Computed values

Si5CSn4 (No. 160), biaxial ε∥ = -1%, (11-20) plane by optPBE-vdW → density of electronic states g(E) within roughly 0.2 eV on either side of the Fermi level 0.075 states/eV per atom
C6N12O16 (No. 14), at 3 GPa by rVV10 → volume 10.4 Å^3/atom; vs lab value: C6N12O16 (P21/c) at ambient pressure: volume 12.14 Å³/atom (298 K, diffraction)
Ti2MnIr2PdMg2 (P-4m2) by PBEsol → enthalpy of formation -0.51 eV per atom
Mn2GeSe4 (No. 121), -2.4% strain applied along the [001] axis by PBEsol → volume 24.0 Å^3/atom; vs lab value: unstrained Mn2GeSe4 (Pnma): volume 23.35 Å³/atom (diffraction)
Sc2NaAsO6 (No. 146) by SevenNet-0 (machine-learned potential) → elastic stiffness constant C44 54.65 GPa, Poisson's ratio νH in the Hill approximation 0.293, polycrystalline P-wave velocity 7.092 km/s, aggregate shear-wave velocity VS 3.840 km/s, Debye temperature ΘD from the average sound velocity 561.9 K
GaNF (No. 12) by rVV10 → unit-cell edge length a 5.191 angstrom, lattice constant b 4.972 angstrom, c 9.059 angstrom, D_calc 3.010 g/cm3, average nearest-neighbour interatomic distance 1.784 angstrom, lattice angle β of the conventional cell 104.1 deg
Ba2PbS3 (P-3m1) by DD-r²SCANH → calculated minimum direct band gap 3.187 eV
fcc krypton (No. 225) by sX-LDA → me* 0.47 m_e; vs lab value: electron mass 0.5 m_e (solid, from Wannier series of methyl iodide impurity, impurity absorption spectra)